Computed values

## Ba3SrY8Cu4O20 (Pm)
r2SCAN+U results
magnetic moment: 0.00 μB/atom

## Bi3TiO7 (C222_1)
r2SCAN results
magnetic moment: 0.03 μB/atom

## Ca2NpVO6 (P2_1/c)
r2SCAN+U results
magnetic moment: 0.40 μB/atom

## LaMg4Co (Pmma)
r2SCAN results
magnetic moment: 0.00 μB/atom

## Sc6MgSb2 (P-62m)
r2SCAN results
magnetic moment: 0.00 μB/atom

## K2NaCuF6 elpasolite
r2SCAN results
magnetic moment: 0.00 μB/atom

## Co2Ir (C2/m)
r2SCAN results
magnetic moment: 1.62 μB/atom

## Fe14GaAl (Cmmm)
r2SCAN results
magnetic moment: 2.25 μB/atom

## La9In2Al (P4/mmm)
r2SCAN results
magnetic moment: 0.16 μB/atom

## HfCrAl (Amm2)
r2SCAN results
magnetic moment: 0.39 μB/atom

## TaWCr4 (F-43m)
r2SCAN results
magnetic moment: 0.09 μB/atom

## KCr(SO4)2 (P-3)
r2SCAN+U results
magnetic moment: 0.25 μB/atom
measured: saturation moment per atom = 0.25 μB (powder, 1.8 K, magnetisation against field)